Computed values

[r2SCAN+U+rVV10] Sr2NiF6 (P21/c, no. 14): ρ = 5.07 g/cm^3, ΔE vs. competing phases = 8 meV per atom
[r2SCAN+rVV10] lanthanum diselenide (P21/c, no. 14): elastic shear modulus = 38 GPa, elastic modulus (E) = 96 GPa
[r2SCAN+rVV10] HgBeTe2 (I-42d, no. 122): compression modulus = 52 GPa
[r2SCAN+rVV10] alpha-LiUO2(AsO4) (P-1, no. 2): ρ = 5.64 g/cm^3, ΔE vs. competing phases = -3 meV per atom, E_coh per atom = 5.52 eV per atom
[HSE06] cubic perovskite cesium calcium fluoride (Pm-3m, no. 221): calculated smallest direct gap = 9.24 eV
[r2SCAN] Ni3Zn18Si19P40 (P1, no. 1): maximum atomic magnetic moment μ_max = 0.68 Bohr magnetons, saturation magnetic polarisation J_s = 0.00 T
[r2SCAN+rVV10] CsCo3In4 (R-3m, no. 166): ρ = 6.80 g/cm^3, ΔE vs. competing phases = 117 meV per atom, E_coh per atom = 3.32 eV per atom, N(E_F) = 0.32 per eV per atom
[r2SCAN+rVV10] GaOF (Pna21, no. 33), nonmagnetic calculation: calculated E_gap = 3.32 eV
[band alignment in G0W0 (on r2SCAN's bands)] Cs2RbAl2AsSe3 (Pnma), (101) surface: IP (G0W0) = 3.60 eV, E_vac − E_CBM (G0W0, most stable face) = 0.67 eV
[r2SCANh] UW23N48 (C222, no. 21): calculated E_gap = 1.70 eV
[r2SCAN] manganese monogermanide (Pnma, no. 62): net spin moment = 1.00 μ_B/atom; vs experimental value: MnGe (cubic B20 (FeSi type), P213): saturation moment per atom 1 μB (ceramic, high-field magnetisation)
[r2SCAN] Lu3Si2 (P4/mbm, no. 127) (remark: the magnetic order is undecided): maximum atomic magnetic moment μ_max = 0.05 Bohr magnetons, saturation magnetic polarisation J_s = 0.03 T, magnitude of the spin polarisation P at the Fermi energy = 1 %, energy by which FM order is favored over the best competing order = 0.0 meV per magnetic atom